Computed values

* PbZrO3 (space group R-3), on the lattice of CaZrO3: PBEsol theoretical minimum direct energy gap 2.735 eV
* Ba3Sc2Cu2O5S2 (space group I4/mmm): GW (G0W0 from HSE06) theoretical minimum direct energy gap 3.271 eV [experiment: band gap = 3.27 eV (powder, diffuse reflectance)]
* orthorhombic ZrTa$_3$Zn$_2$ (space group No. 42): HISS theoretical electronic band gap 0.0 eV
* trigonal MgYCuP$_2$ (space group No. 156): TASK hole effective mass m$_h$* harmonically averaged over directions 0.308 m0
* orthorhombic InGa$_2$AlAs$_4$ (space group No. 25), -1.6% biaxial strain in the (001) plane: HSE06 theoretical electronic band gap 1.3 eV
* tetragonal Ti$_3$WRu$_4$ (space group No. 123): PBEsol (remark: without LO-TO splitting) highest Γ-point phonon frequency 350 1/cm
* trigonal LiAgCu (space group No. 156): LDA near-Fermi-level density of states (DOS, window half-width ≈ 0.2 eV) 0.276 states/eV per atom, average Fermi velocity 10.35 10⁵ m/s
* tetragonal GeSiC$_2$ (space group No. 115): TM atomic volume 11 Å³ per atom
* tetragonal ZrGa$_2$Si (space group No. 123): PBEsol near-Fermi-level density of states (DOS, window half-width ≈ 0.2 eV) 0.517 states/eV per atom, arithmetic mean of the Voigt and Reuss shear moduli 37.31 GPa, Hill-averaged Young's modulus 100.4 GPa, second-order elastic constant C$_{11}$ 162.4 GPa, second-order elastic constant C$_{12}$ 78.30 GPa, second-order elastic constant C$_{13}$ 98.62 GPa
* rhombohedral SiO$_2$ (space group No. 155), at 10 GPa: PBEsol (remark: without LO-TO splitting) highest Γ-point phonon frequency 1205 1/cm [experiment: SiO2 (P42/mnm) at ambient pressure: highest zone-centre phonon = 966.2 cm⁻¹ (Raman)]
* monoclinic Ti$_3$MoAl$_4$ (space group No. 12): PBEsol (remark: without LO-TO splitting) highest Γ-point phonon frequency 358 1/cm
* tetragonal TaNi$_2$Cu (space group No. 139): r2SCAN-L atomic volume 13 Å³ per atom